SnGe2SiO8 (Pmmn); HSE06@PBE; computed band gap: 3.7 eV
Sn$_3$SiC$_4$ (P$\bar{4}$3m); PBE; computed band gap: 1.6 eV
Zr2TiS3Se3 (P3m1); PBE0 (remark: doubtful: the step to a band edge, which was taken from another method's bands, may not hold here); computed band gap: 1.3 eV
IrCoGeSi (P2$_1$), -0.75% strain applied along the [100] axis; LAK; computed band gap: 0.0 eV
monoclinic GaAlO$_3$ (C2/m), +1.6% strain applied along the [100] axis; HSEsol; computed band gap: 5.1 eV [observed: GaAlO3 (alloy, R-3c): band gap = 6.45 eV (film, XPS energy-loss onset)]
Ba5Cl2Br8 (P4/n); r2SCAN; computed band gap: 4.9 eV
Ga$_2$AlSb$_3$ (P3m1); GW (G₀W₀@LDA); computed band gap: 0.9 eV
GeSi$_2$N$_4$ (Pm), +3% strain applied along the [100] axis; PBEsol; computed band gap: 3.5 eV
MgScGaO$_4$ (R3m); optB86b-vdW; computed band gap: 3.2 eV
Ba2ZrPbO6 (Fm-3m), +0.75% biaxial strain in the (111) plane; PBE; computed band gap: 2.2 eV
GaSbSTe$_2$ (R3m); HSEsol; computed band gap: 0.0 eV
Ag$_2$CuSn (C2/m), at 0.5 gigapascals; PBEsol; computed band gap: 0.0 eV
TlReS4 (I41/amd), at 1 GPa; HSE06@PBE; computed band gap: 1.4 eV
Cd$_2$Zn$_2$SeTe$_3$ (R3m); HSE06; computed band gap: 1.3 eV
GeSi5C6 (P3m1); PBE0@PBE; computed band gap: 3.3 eV
wurtzite boron monoarsenide (P6$_3$mc); GW (G₀W₀@PBE); computed band gap: 1.7 eV [observed: BAs (cubic, F-43m): band gap = 1.81 eV]
HfZr$_2$TiO$_8$ (Cmmm), -2% biaxial strain parallel to (001); HSE06; computed band gap: 4.2 eV
monoclinic HfO2 (P21/c); PBEsol; computed band gap: 4.0 eV [observed: band gap = 5.54 eV (monoclinic, single crystal, optical measurement quoted from earlier work)]
TiHfCN (P4/mmm), +0.5% biaxial strain parallel to (001); optB88-vdW; computed band gap: 0.0 eV
InAlAsSb (Pmm2), -0.75% biaxial strain parallel to (100); GW (G₀W₀@PBEsol); computed band gap: 0.6 eV
KCd$_4$P$_3$ (R$\bar{3}$m), -3% biaxial strain parallel to (0001); HSEsol; computed band gap: 0.7 eV
HfZrS$_4$ (Pmmn); PBE0; computed band gap: 2.4 eV
calcite-type indium orthoborate (R$\bar{3}$c); r2SCAN+rVV10; computed band gap: 3.6 eV [observed: band gap = 5.3 eV (calcite type, powder)]
PbSnO$_3$ (lead metastannate) (Amm2); GW (G₀W₀@PBE); computed band gap: 2.0 eV [observed: PbSnO3 (Fd-3m): band gap = 2.8 eV (powder, UV-vis diffuse reflectance)]
SnGeS$_2$Se$_2$, free-standing 2D crystal, +2% uniaxial strain along the shortest lattice vector; HSE06@PBE; computed band gap: 1.0 eV
HfSiO$_4$ (hafnium orthosilicate) (Cmmm); r2SCAN; computed band gap: 2.4 eV [observed: HfSiO4 (amorphous): band gap = 6.0 eV]
HfZrBr4Cl4 (P2); GLLB-SC; computed band gap: 4.9 eV
Co$_3$In$_2$Te$_2$ (R$\bar{3}$m); PBE; computed band gap: 0.0 eV
Co2NiAl3 (P-3m1); PBE; computed band gap: 0.0 eV
Sn$_2$S$_3$Se (P3m1), -0.5% biaxial strain parallel to (0001); PBE0@PBE; computed band gap: 2.0 eV
YIn$_2$GaN$_4$ (Pmm2); optB86b-vdW; computed band gap: 0.0 eV
Ga$_3$Al$_3$As$_5$Sb (Cm), +2% biaxial strain parallel to (001); HSE06@PBE; computed band gap: 1.1 eV